Computed values

When the (10-10) surface of SnTe2 (P-3m1) (11.1 Å film) is calculated with rev-vdW-DF2, the calculated energy gap is 0.00 eV.
We ran vdW-DF3-opt2 on the (100) surface of Ga3Al2N2P3 (I-4m2) (3.6 Å film) (remark: doubtful: the cells may differ in a second way, such as a distortion that only some of them made, so their differences needn't come from the stated change) and found that its calculated energy gap is 1.00 eV.
When BeMgC$_{2}$N$_{4}$ (C222) is calculated with DFT-PBEsol, the calculated energy gap is 3.63 eV.
When Ga4AlAs4Sb (R3m) is calculated with DFT-r2SCAN (remark: doubtful: the gap is so narrow that the bands may be crossed or inverted), the calculated energy gap is 0.12 eV.
We ran DFT-r2SCAN on the Ni$_{3}$Pd$_{2}$PtFe$_{4}$ (110) surface (P4mm) (d$_{slab}$ = 5.5 Å) and found that its calculated energy gap is 0.00 eV.
We ran r²SCAN+D3(BJ)-ATM on the AlAu$_{5}$Mg$_{4}$ (101) surface (P4/mmm) (d$_{slab}$ = 12.7 Å) and found that its calculated energy gap is 0.00 eV.
We ran r²SCAN+D3(BJ) on the GaAgSc (10$\bar{1}$0) surface (P$\bar{6}$2m) (d$_{slab}$ = 12.8 Å) and found that its calculated energy gap is 0.00 eV.
When Hg$_{2}$MgSe$_{3}$ (Cm) is calculated with WC (remark: doubtful: the gap is so narrow that the bands may be crossed or inverted), the calculated energy gap is 0.11 eV.
When a (100) film of AlInSrTe$_{4}$ (film thickness ~12 Å, plane indexed on the ordered lattice, Se replacing the outermost Te atoms) is calculated with DFT-r2SCAN, the calculated energy gap is 1.76 eV.
We ran DFT-HSE06 on the Nb$_{3}$TiCN$_{3}$ (11$\bar{2}$0) surface (R3m) (d$_{slab}$ = 4.6 Å) and found that its calculated energy gap is 0.00 eV.
When the (101) surface of Sc5Ru4Pt (P4/mmm) (12.5 Å film) is calculated with DFT-PBEsol, the calculated energy gap is 0.00 eV.
When cadmium telluride (C2) is calculated with BEEF-vdW, the calculated energy gap is 0.26 eV. When CdTe (F-43m) is measured, the band gap is 1.44 eV.
We ran vdW-DF-cx on the (110) surface of Ru2Ir3Zn (P4/mmm) (7.6 Å film) and found that its calculated energy gap is 0.00 eV.
We ran HSEsol on copper (R$\bar{3}$m) and found that its calculated energy gap is 0.00 eV. As measured, Cu (phase not stated) has a band gap of 0 eV (a metal, no gap).
We ran DFT-PBEsol on Al$_{6}$Cu$_{3}$Sr$_{2}$ (P$\bar{6}$2m) and found that its calculated energy gap is 0.00 eV.
When the Sn$_{3}$GeSi$_{2}$ (010) surface (Cm) (hydrogen-terminated film, 6.4 Å thick) is calculated with DFT-HSE06, the calculated energy gap is 1.87 eV.
We ran DFT-HSE06 on the L12 Fe$_{3}$Ge (311) surface (d$_{slab}$ = 4.3 Å) and found that its calculated energy gap is 0.00 eV.
When a sheet of RhAg$_{2}$Br$_{6}$ (P$\bar{3}$1m) (2-layer) is calculated with HSE06+D3(BJ), the calculated energy gap is 0.00 eV.
When the (110) surface of TiNb2V (F-43m) (4.5 Å film) is calculated with BEEF-vdW, the calculated energy gap is 0.00 eV.
We ran HSE12s on WRu5 (P-62m) and found that its calculated energy gap is 0.00 eV.
We ran DFT-HSE06 on Ni$_{3}$PtCo$_{2}$ (R$\bar{3}$m) and found that its calculated energy gap is 0.00 eV.
When Co$_{3}$Rh$_{3}$Ir$_{3}$V$_{2}$Ta (P$\bar{1}$) is calculated with DFT-PBEsol, the calculated energy gap is 0.00 eV.
When the Ga$_{4}$La$_{9}$ (101) surface (I4/m) (d$_{slab}$ = 4.7 Å) is calculated with DFT-HSE06, the calculated energy gap is 0.00 eV.
When Ga$_{2}$Pt$_{2}$CaBa (P$\bar{3}$m1) is calculated with DFT-PBEsol, the calculated energy gap is 0.00 eV.
When the (110) surface of Sc5RhAu4 (P4/mmm) (4.7 Å film) is calculated with HSE12s, the calculated energy gap is 0.00 eV.
We ran N12-SX on the (110) surface of AuAsTe (Pnma) (8.5 Å film) and found that its calculated energy gap is 0.00 eV.
When the AuSrP (100) surface (Immm) (d$_{slab}$ = 4.3 Å) is calculated with DFT-HSE06, the calculated energy gap is 1.01 eV.
When SnNbLi$_{4}$F$_{12}$ (C2/m) is calculated with EV93, the calculated energy gap is 0.00 eV.
We ran DFT-HSE06 on Hg$_{3}$ZnBa$_{8}$O$_{12}$ (P1) and found that its calculated energy gap is 2.75 eV.
We ran optB86b-vdW on the LuFrSe$_{2}$ (11$\bar{2}$0) surface (R$\bar{3}$m) (d$_{slab}$ = 10.3 Å) and found that its calculated energy gap is 1.56 eV.
We ran sX-LDA on the SrO$_{3}$ (010) surface (Aea2) (d$_{slab}$ = 12.9 Å) and found that its calculated energy gap is 4.52 eV.
We ran DFT-HSE06 on the Y$_{4}$CS$_{3}$ (100) surface (I4/mmm) (d$_{slab}$ = 13.4 Å) and found that its calculated energy gap is 0.00 eV.